compound	symmetry	system	theory	result	lab value
Pb2ZnSn3S6	C2/m	-	PBEsol	computed direct gap E_g,dir 0.262 eV	-
wurtzite indium antimonide	-	+2.4% strain along the [0001] axis, no transverse cell relaxation	HSE12s	computed direct gap E_g,dir 0.199 eV	unstrained InSb (cubic, F-43m): band gap 0.18 eV (300 K)
monoclinic CuBS2	P2_1	-	HSE06	computed direct gap E_g,dir 2.236 eV; harmonic average of the effective mass of holes over crystal directions 1.539 m0	CuBS2 (I-42d): band gap 3.61 eV (powder, UV-Vis diffuse reflectance)
monoclinic PbHgMg4Se4Te2	Cm	-1.5% isotropic strain within the (010) plane	rSCAN	computed direct gap E_g,dir 1.718 eV	-